DFT results

[GFN1-xTB (tight binding)] HfGeSi4N8 (space group Pm): orientationally averaged effective hole mass (harmonic average) = 2.818 mₑ, Voigt–Reuss–Hill shear modulus = 31.61 GPa, E_Hill = 88.81 GPa, Γ-point frequency of the computational cell's topmost phonon branch = 991.5 1/cm, Poisson's ratio (Hill) = 0.405, polycrystalline P-wave velocity = 6.562 km s⁻¹
[LDA] ZrSc2Ru3P3 (space group Amm2): D(E) averaged from about 0.4 eV below to about 0.4 eV above EF = 0.455 states/eV per atom
[PBE] GaAlO3 (space group R32): theoretical energy band gap = 3.7 eV [experiment: GaAlO3 (alloy, R-3c): band gap 6.45 eV (film, XPS energy-loss onset)]
[PBE] ordered Al0.5Ga1.5NP (space group P3m1), at a (0001) biaxial strain of +2.4%: D(E) averaged from about 0.4 eV below to about 0.4 eV above EF = 0.068 states/eV per atom
[PBEsol] AlCuO6Ti2 (space group R3), neutral Al vacancy, cell size N_atoms = 40: mean outward relaxation of the nearest neighbours around the defect = 0.192 Å, maximum displacement of a host atom from its unrelaxed position = 0.243 Å
[LDA] Ga4Rb3Se4Te4Tl (space group C222) (remark: doubtful): electron band mass = 0.29 mₑ
[WC] hexagonal-diamond Ge (space group P63/mmc), Si substituting for Ge, 1 in 36 (remark: doubtful: it includes the strain energy of another functional's geometry): substitution energy E_sub = 0.1 eV
[PBEsol] HfN2W(10-10) surface (space group P-3m1), d_slab = 7.6 Å: nearest-neighbor distance averaged over all atoms = 2.126 Å, distance between the top and bottom atomic planes of the slab = 6.400 Å, minimum interatomic distance = 2.073 Å
[PBE] NiPd5 (space group P-3m1), Au substituting for Pd (site 1 of 3), 1-in-20 replacement: D(E) averaged from about 0.4 eV below to about 0.4 eV above EF = 1.442 states/eV per atom, spin polarization near EF = -37.42 %, maximum spin magnetic moment on a single atom = 0.964 Bohr magnetons
[PBEsol] BiLi5(10-10) surface (space group R32), d_slab = 9.1 Å (remark: doubtful: it includes the strain energy of another functional's geometry): E_surf = 0.5 J/m2
[LDA] Al2CNTi4 (space group P-3m1), Ga substituting for Al, 1-in-8 replacement (remark: doubtful: it includes the strain energy of another functional's geometry): substitution energy E_sub = -0.2 eV
[r²SCAN] TaMoN2 (space group P-3m1), C substituting for N, 25% C: cell parameter a = 2.910 Å, lattice parameter c = 5.767 Å, average distance from the impurity site to the 6 nearest atoms = 2.206 Å, volume change per atom = 1.558 %
[r²SCAN+SOC] ordered In0.5Ga0.5P0.5Sb0.5 (space group R3m), neutral P-on-Sb antisite defect, 28-atom simulation cell, with respect to the elemental phases (remark: doubtful: it includes the strain energy of another functional's geometry): formation energy = -0.5 eV
[LDA] CGe4Si3(11-20) surface (space group R3m), d_slab = 3.7 Å: EA = 4.3 eV
[MACE-MPA-0 (machine-learned potential)] BaCa15Sr2 (space group C2/m): Voigt–Reuss–Hill shear modulus = 7.20 GPa, E_Hill = 18.80 GPa, Γ-point frequency of the computational cell's topmost phonon branch = 138.1 1/cm, ΔE_mix vs. C2/m SrCa5 and C2/m BaCa5 = -0.203 meV per atom, Poisson's ratio (Hill) = 0.305, polycrystalline P-wave velocity = 3.692 km s⁻¹
[SevenNet-l3i5 (machine-learned potential)] C15 ZrMn2 (space group Fd-3m), neutral Mn vacancy, 24-atom cell, Zr-rich: formation energy = 1.7 eV
[r²SCAN] shandite Ni3S2Sn2 (remark: doubtful): D(E) averaged from about 0.4 eV below to about 0.4 eV above EF = 0.429 states/eV per atom
[PBEsol] N2OTi2Zr(110) surface (space group I4mm), d_slab = 10.9 Å: theoretical energy band gap = 0.0 eV
[PBEsol] ScZnAlO4 (space group Imma) (remark: doubtful: it includes the strain energy of another functional's geometry): E_form = -2.8 eV/atom
[LDA] CrO6W (space group P4cc): atomic volume = 12 Å^3/atom
[BLYP] hafnium silicate (HfSiO4) (space group Cmmm), (010) face, d_slab = 12.9 Å: E_vac − E_VBM = 6.9 eV
[SevenNet-l3i5 (machine-learned potential)] ordered Sn0.5Ge0.5O2 (space group Cmmm), neutral F interstitial, 24-atom simulation cell, with respect to the elemental phases: formation energy = 1.3 eV
[PET-MAD-S 1.6 (machine-learned potential)] Bi2Ca (space group Cmcm): atomic volume = 31 Å^3/atom [experiment: volume 30.82 Å³/atom (diffraction)]
[HSE03] cuprous oxide (Cu2O) (space group Pn-3m), (111) face, d_slab = 7.3 Å: EA = 3.9 eV [experiment: Cu2O (cuprite, Pn-3m): electron affinity 3.3 eV (approximate)]
[LDA] LaO8ScTa2 (space group P1), P substituting for O (site 3 of 8), 1-in-16 replacement (remark: doubtful: it includes the strain energy of another functional's geometry): substitution energy E_sub = 6.3 eV
[AM05] epsilon-Ag3Sn(100) surface, d_slab = 9.5 Å: D(E) averaged from about 0.2 eV below to about 0.2 eV above EF = 0.264 states/eV per atom
[HSE06@PBE] cubic K2O3Sn2, Ge substituting for Sn, 1-in-8 replacement: theoretical E_LUMO − E_HOMO = 1.718 eV
[SevenNet-0 (machine-learned potential)] AgCd2Sc3Sn3 (space group Amm2): atomic volume = 23 Å^3/atom
[PBE] face-centered cubic zirconium, neutral O interstitial, 27-atom simulation cell, with respect to the elemental phases (remark: doubtful: it includes the strain energy of another functional's geometry): formation energy = -5.4 eV
[PET-MAD-S 1.6 (machine-learned potential)] ZrNb2C3 (space group Immm): atomic volume = 12 Å^3/atom
[PBE0@PBE] GeSiO4 (space group P21), (001) surface, 14.3 Å film: theoretical lowest direct bandgap = 5.286 eV
[PBE+D3(BJ)] ordered W0.5Mo0.5S2 (space group P-6m2), neutral S vacancy (next to 3 W), (0001) biaxial strain ε = +2.25%, 24-atom cell, relative to the pure elements: formation energy = 3.8 eV